Calculated properties

When tetragonal tungsten triselenide (space group P4/ncc, #130) is calculated with optB88-vdW, the V/N is 30 Å³/atom.

We ran PET-OMat-S (machine-learned potential) on hexagonal Ti₄GeSi (space group P6̄m2, #187) and found that its V/N is 15 Å³/atom.

In the lab, Ir3Ta (Pm-3m) shows a volume of 14.70 Å³/atom (diffraction). When Cu3Au-type Ir₃Ta is calculated with optB88-vdW, the V/N is 15 Å³/atom.

We ran PET-OMat-S (machine-learned potential) on monoclinic NiCoRu₂Si₈ (space group P2/m, #10) and found that its V/N is 14 Å³/atom.

When H2TeO3 (space group P1) (at 10 GPa) is calculated with GGA-PBEsol, the V/N is 9 Å³/atom.

When rhombohedral Ga₂InP₃ (space group R3, #146) (at a pressure of 1.5 GPa) is calculated with GGA-PBEsol, the V/N is 22 Å³/atom.

When HfZrN2 (space group P4/mmm) is calculated with GGA-PBEsol, the V/N is 12 Å³/atom.

When monoclinic Si₈C₇Ge (space group Pm, #6) (+2% isotropic strain within the (100) plane) is calculated with GGA-PBEsol, the V/N is 12 Å³/atom.